First-principles data

Compound, Space group, Functional, Formation energy from the elements [eV/atom], measured
CaBr₂, P3̄m1, r2SCAN+rVV10, -2.30, CaBr2 (Pnnm): formation enthalpy = -682.8 kJ/mol
YGa₂, P6/mmm, DFT-PBE, -0.67, "formation enthalpy = -204 kJ/mol, or -0.706 eV per atom (give or take 0.024, by direct synthesis calorimetry)"
Na₂AgHgF₇, Imma, DFT-HSE06, -1.82, -
FeTaO₄, I4₁md, r2SCAN+rVV10, -2.53, -
FeSbO₄, I4₁md, r2SCAN+U, -1.69, -
CuCr₂Se₄, Fd3̄m, DFT-PBE, -0.48, -
Ti7AlH2, Fm-3m, DFT-r2SCAN, -0.23, -
Rb2AuP, Cmcm, r2SCAN+rVV10, -0.56, -
Y₂AuIn, Fm3̄m, DFT-PBE, -0.66, -
α-Ag₂CO₃, -, r2SCAN+D4, -0.82, Ag2CO3 (P21/m): formation enthalpy = -506.14 kJ/mol (298 K)
RbAuCO₃, Cmmm, HSE06+D3, -1.25, -
K₂NaTlF₆, Fm3̄m, DFT-r2SCAN, -2.65, -
Mn₂O(BO₃), P2₁/c, r2SCAN+U, -2.31, -
K₂S₂O₆, P6₃mc, DFT-PBE, -1.63, "K2S2O6 (P321): formation enthalpy = -418.62 kcal/mol, or -1.8153 eV/atom (298 K)"
YNiSb₂, P4/nmm, DFT-r2SCAN, -0.75, -
Ni2Rh, Immm, DFT-PBE, 0.03, -